Compound; Space group; Case; Method; Remark; Result; measured
ordered Sn₀.₅Si₀.₅O₂; Cmmm, orthorhombic; -; r2SCAN+D3(BJ); -; average high-frequency dielectric constant 3.870; -
Nb4V2C3N3; P3m1; +3% biaxial strain in the (11-20) plane; PBEsol; -; cell volume per atom 10.5 A^3/atom; -
Al₂As₃In; P3m1, trigonal; -; HSE06; -; calculated lowest direct band-gap energy E_dir 1.688 eV; -
cristobalite-type germanium dioxide; P4₁2₁2, tetragonal; -1.6% (001) biaxial strain; PBEsol; -; calculated lowest direct band-gap energy E_dir 3.083 eV; unstrained GeO2 (rutile, P42/mnm): band gap 4.68 eV (10 K, optical absorption)
Ge₃Ni₂SiZr₁₈; Pmmm, orthorhombic; -; PBE; -; net magnetization 0.00 μB per atom; -
cubic ClCsO₄; -; -; rev-vdW-DF2; -; calculated lowest direct band-gap energy E_dir 4.805 eV; -
AgBi₂LiO₆; R32, rhombohedral; -; RPBE; doubtful: it includes the strain energy of another functional's geometry; ΔE_f -0.62 eV/atom; -
KCoF₃ (potassium cobalt fluoride); P4/mmm, tetragonal; uniaxial strain ε = -3% along [100]; AM05; -; "average DOS within approximately ±0.4 eV of the Fermi level 0.691 states/eV per atom; largest local magnetic moment (spin contribution) 2.618 μ_B; ΔE vs. the undeformed cell 3.364 meV/atom; uniaxial stress (+ tensile, − compressive) -3.496 GPa"; unstrained KCoF3 (P4/mmm): ordered moment 3.33 μB (powder, for Co, neutron diffraction)